{"formula": "w-BN", "xc": "GW (G₀W₀@PBE)", "computed band gap Eg [eV]": 6.9, "experimental value": "BN (hexagonal, P63/mmc): band gap = 6.4 eV (approximate)"}
{"formula": "Au", "sg": "Cmcm, orthorhombic", "xc": "PBE", "computed band gap Eg [eV]": 0.0, "experimental value": "Au (Fm-3m): band gap = 0 eV (a metal, no gap)"}
{"formula": "Mg2GeSiN4", "sg": "Pc", "case": "+1.6% uniaxial strain along [100]", "xc": "PBE", "computed band gap Eg [eV]": 3.4}
{"formula": "LaLuAl2O6", "sg": "R3", "xc": "AM05", "computed band gap Eg [eV]": 5.1}
{"formula": "cubic CaZrO3", "sg": "Pm-3m, cubic", "xc": "WC", "computed band gap Eg [eV]": 3.3}
{"formula": "niobium molybdenum nitride (NbMoN2)", "sg": "P-3m1, trigonal", "case": "biaxially strained by +2% in the (0001) plane", "xc": "PBE", "computed band gap Eg [eV]": 0.0}
{"formula": "PdNi9Al2", "sg": "P4/mmm", "case": "-2% biaxial strain in the (001) plane", "xc": "WC", "computed band gap Eg [eV]": 0.0}
{"formula": "cuprite (Cu2O)", "xc": "PBE+D3", "computed band gap Eg [eV]": 0.4, "experimental value": "band gap = 2.2 eV (cuprite)"}
{"formula": "Al3As2Bi", "sg": "P3m1, trigonal", "case": "fixed Al3As2Sb cell", "xc": "PBEsol0", "computed band gap Eg [eV]": 1.2}
{"formula": "scandium bismuth indium oxide (ScBi2InO6)", "sg": "R-3, rhombohedral", "xc": "HSE06", "computed band gap Eg [eV]": 3.9}
{"formula": "RhPd intermetallic", "sg": "R-3m, rhombohedral", "xc": "PBEsol", "computed band gap Eg [eV]": 0.0}
{"formula": "SiO2", "sg": "C2, monoclinic", "case": "at 2.5 GPa", "xc": "PBE", "computed band gap Eg [eV]": 5.8, "experimental value": "SiO2 (amorphous) at ambient pressure: band gap = 8.9 eV (approximate)"}
{"formula": "zinc telluride (ZnTe)", "sg": "P63mc, hexagonal", "xc": "PBE", "computed band gap Eg [eV]": 1.0, "experimental value": "ZnTe (F-43m): band gap = 2.26 eV (298 K)"}
{"formula": "HfSSe", "sg": "P3m1, trigonal", "xc": "GW (G₀W₀@PBE)", "computed band gap Eg [eV]": 1.3}
{"formula": "BaBiO2Br", "sg": "I4mm, tetragonal", "case": "uniaxial strain ε = -2% along [110]", "xc": "GLLB-SC", "remark": "doubtful: the k-points may have missed a band edge, or a crossing of bands", "computed band gap Eg [eV]": 3.9}
{"formula": "ordered Sn0.25Si0.75O2", "sg": "C2/m, monoclinic", "case": "[100], [010] shear strain component = +4.5%", "xc": "LAK", "computed band gap Eg [eV]": 4.1}
{"formula": "ordered Ga1.5Al0.5O3", "sg": "Cm, monoclinic", "case": "[100], [010] shear strain component = +3%", "xc": "PBEsol", "computed band gap Eg [eV]": 2.4, "experimental value": "Ga1.5Al0.5O3 (alloy, monoclinic beta, C2/m): band gap = 5.15 eV (film, XPS energy loss onset)"}
{"formula": "NaAgGa2S4", "sg": "C2/m", "case": "at 1 GPa", "xc": "PBEsol", "computed band gap Eg [eV]": 0.9}
{"formula": "LiAl intermetallic", "sg": "Fd-3m, cubic", "case": "fixed LiGa cell", "xc": "PBEsol", "computed band gap Eg [eV]": 0.0, "experimental value": "unstrained LiAl (NaTl type, Fd-3m): band gap = 0 eV (metallic, no gap)"}
{"formula": "CsMnI3", "sg": "P63/mmc", "xc": "HSE06", "remark": "doubtful: the k-points may have missed a band edge, or a crossing of bands", "computed band gap Eg [eV]": 4.0}
{"formula": "ruthenium iron sulfide (RuFeS4)", "sg": "P2/m, monoclinic", "xc": "PBE", "computed band gap Eg [eV]": 0.8}
{"formula": "cubic double perovskite Ba2YNbO6", "xc": "HSE06@PBE", "computed band gap Eg [eV]": 4.8, "experimental value": "band gap = 3.8 eV (powder, diffuse reflectance)"}
{"formula": "BAlN2", "sg": "Pmn21, orthorhombic", "xc": "PBE0@PBE", "computed band gap Eg [eV]": 6.2}
{"formula": "Ga5AlN6", "sg": "R3", "case": "-1% uniaxial strain along [0001]", "xc": "PBEsol+D3(BJ)", "computed band gap Eg [eV]": 2.4}
{"formula": "Cd2SnGeO6", "sg": "R3, rhombohedral", "xc": "PBE+D3", "computed band gap Eg [eV]": 0.7}
{"formula": "lutetium tantalum oxide (LuTaO4)", "sg": "P-4m2, tetragonal", "xc": "HSEsol", "computed band gap Eg [eV]": 3.8}
{"formula": "ordered Hf0.5Ti0.5S2", "sg": "P-3m1, trigonal", "case": "under biaxial strain of +2% in the (0001) plane, other dimensions fixed", "xc": "HSE06", "computed band gap Eg [eV]": 1.1}
{"formula": "lead hafnium titanium oxide (Pb2HfTiO6)", "sg": "Pmm2, orthorhombic", "xc": "PBEsol", "computed band gap Eg [eV]": 2.3}
{"formula": "barium calcium tin oxide (Ba4CaSn5O15)", "sg": "P4/mmm, tetragonal", "xc": "LDA", "computed band gap Eg [eV]": 1.1}
{"formula": "CsCdClI2", "sg": "Pmmm, orthorhombic", "case": "biaxially strained by -0.5% in the (010) plane", "xc": "HSE06@PBE", "computed band gap Eg [eV]": 2.5}
{"formula": "TaNiAl2 intermetallic", "sg": "I4/mmm, tetragonal", "xc": "PBE", "computed band gap Eg [eV]": 0.0}
{"formula": "YCoPb5 intermetallic", "sg": "P4/mmm, tetragonal", "xc": "PBE", "computed band gap Eg [eV]": 0.0}